According to PET-MAD-S 1.6+D3(BJ) (machine-learned potential), Br2Cl3F3 (space group Cm, monoclinic) (+2.25% biaxial strain in the (001) plane) has a V/N of 23.2 Å³/atom.
At the GGA-PBE level, Sc3InN4 (space group Cmmm, orthorhombic) (-2.4% biaxial strain in the (001) plane) shows a V/N of 11.5 Å³/atom.
According to SevenNet-0 (machine-learned potential), InAlN2 (space group P3m1, trigonal) has a V/N of 13.3 Å³/atom.
At the PET-OMAD-S (machine-learned potential) level, wurtzite lithium bromide (space group P6_3mc, hexagonal) shows a V/N of 24.5 Å³/atom. Experiment gives LiBr (Fm-3m) a volume of 20.81 Å³/atom (diffraction).
At the PET-OMat-S (machine-learned potential) level, Ge5Si2C3 (space group R3m) shows a V/N of 15.4 Å³/atom.
According to GGA-PBE, SnGeSiN4 (space group Pm, monoclinic) (+4.5% biaxial strain in the (100) plane) has a V/N of 13.9 Å³/atom.
At the AM05 level, C15 SrPd2 shows a V/N of 19.5 Å³/atom. As measured, it has a volume of 19.77 Å³/atom (diffraction).
According to PET-OMat-S (machine-learned potential), trinickel silicide (Ni3Si) (space group Pm-3m, cubic) has a V/N of 10.7 Å³/atom.
At the GGA-PBE level, Sn2ZnCd3SSe5 (space group P3m1, trigonal) shows a V/N of 30.3 Å³/atom.
According to GGA-PBE, cubic PbHfO3 (space group Pm-3m) has a V/N of 14.3 Å³/atom. When PbHfO3 (Pbam) is measured, the volume is 14.12 Å³/atom (diffraction).
At the PET-OMat-S (machine-learned potential) level, Mn2ZrTiO6 (space group R3) (+1% uniaxial strain along [1-100]) shows a V/N of 12.0 Å³/atom.
According to PBE+D3(BJ), HfZrS2Se2 (space group Cm, monoclinic) has a V/N of 23.0 Å³/atom.
According to SevenNet-0 (machine-learned potential), CoCuZn4Hg4 (space group Cmm2, orthorhombic) has a V/N of 20.9 Å³/atom.
According to GGA-PBEsol, Ga3N2As (space group P3m1) has a V/N of 14.7 Å³/atom.
At the LDA level, HgZn4S5 (space group I-4m2) shows a V/N of 19.8 Å³/atom.
According to GFN1-xTB (tight binding), rutile titanium dioxide (space group P4_2/mnm, tetragonal) (+0.75% biaxial strain in the (001) plane) has a V/N of 9.4 Å³/atom. In experiments on unstrained TiO2 (P42/mnm), the volume is 10.39 Å³/atom (diffraction).
According to GGA-PBEsol, NbTiO4 (space group P2_1/c, monoclinic) has a V/N of 11.1 Å³/atom.
According to GGA-PBEsol, Rh3Cu (space group Pmmm, orthorhombic) has a V/N of 13.1 Å³/atom.
At the GGA-PBEsol level, TiTa4VC4 (space group C2/m) shows a V/N of 11.9 Å³/atom.
According to MACE-MPA-0 (machine-learned potential), SmCo2Ge2 (space group I4/mmm) has a V/N of 16.3 Å³/atom.
According to GGA-PBEsol, YMn3Hf3Ge6 (space group P6mm, hexagonal) has a V/N of 17.0 Å³/atom.
At the r²SCAN level, MgCd2ZnO4 (space group Pm) shows a V/N of 14.0 Å³/atom.
At the LDA level, bcc lanthanum shows a V/N of 33.5 Å³/atom. Experiment gives La (Fm-3m) a volume of 37.03 Å³/atom (diffraction).
According to GGA-PBEsol, LiAlAs2O7 (space group C2, monoclinic) has a V/N of 10.9 Å³/atom.